First-principles data

compound & symmetry & system & theory & remark & result & expt. \\
\hline
TiMoSTe3 & P3m1 & -2.25% uniaxial strain along [0001], other dimensions held & DFT-LDA & - & energy relative to the unstrained cell 2.086 meV/atom; uniaxial stress, positive in tension -1.331 GPa & - \\
WO3 & Pm-3m & - & DFT (PBEsol) & - & bulk modulus 247 GPa & WO3 (P21/c): bulk modulus 27 GPa \\
CaO & Fm-3m & on the lattice of SrO & r2SCAN meta-GGA & - & mean distance to the nearest neighbour 2.585 Å; mean distance from the Ca site to its 6 nearest neighbours 2.585 Å & - \\
MoSTe & - & atomically thin sheet, in-plane ε$_{xx}$ = ε$_{yy}$ = -1.5% & PET-MAD-S 1.6 (machine-learned potential) & without LO-TO splitting & highest zone-center phonon frequency 393 cm⁻¹ & - \\
ordered ZnSe$_{0.5}$Te$_{0.5}$ & P$\bar{4}$m2 & - & DFT (PBEsol) & - & density 5.596 g/cm³; mean distance to the nearest neighbour 2.505 Å; lattice constant a 4.142 Å; lattice constant c 5.835 Å; mean distance from the Zn site to its 4 nearest neighbours 2.535 Å & - \\
LaCa & P4/mmm & - & DFT (PBEsol) & - & density of states within about 0.2 eV of the Fermi level 1.570 states/eV per atom; mean Fermi velocity 3.184 10⁵ m/s & - \\
Ge$_3$Ti$_5$C$_5$Sn$_3$ & P3m1 & - & rev-vdW-DF2 & - & volume 17.4 Å³ per atom & - \\
Zr3Sn & Fm-3m & - & PET-OMat-S (machine-learned potential) & - & formation energy -0.22 eV per atom & - \\
ordered MgS$_{0.8}$Se$_{0.2}$ & Imm2 & - & DFT-LDA & - & hole mass (harmonic mean over directions) 0.839 m_e & - \\
TiSnS$_2$Se$_2$ & - & atomically thin sheet & DFT (PBEsol) & - & mean distance to the nearest neighbour 2.496 Å; height between the outermost atoms 3.181 Å; lattice constant a 3.507 Å; lattice constant b 6.373 Å; mean distance from the Ti site to its 6 nearest neighbours 2.518 Å & - \\
MoSnS4 & P2/m & - & vdW-DF & - & lowest optical phonon at the zone centre (negative if imaginary) -88.93 cm⁻¹ & - \\
TiAlAs & Fdd2 & +3.6% biaxial strain parallel to (001), zero out-of-plane strain & DFT (PBEsol) & - & density of states within about 0.2 eV of the Fermi level 0.386 states/eV per atom & - \\
α-cesium perrhenate & I4$_1$/amd & - & DFT (PBEsol) & - & volume 21.3 Å³ per atom & - \\
AlSbP2Br2 & P2/m & at 4 GPa & PET-MAD-S 1.6 (machine-learned potential) & - & volume 22.2 Å³ per atom & - \\
VPt$_2$Se$_6$ & C2/m & - & PBE+D3(BJ) & - & formation energy -0.41 eV per atom & - \\
geikielite (magnesium titanate) & - & - & r2SCAN meta-GGA & - & volume 10.2 Å³ per atom & volume 10.25 Å³/atom (diffraction) \\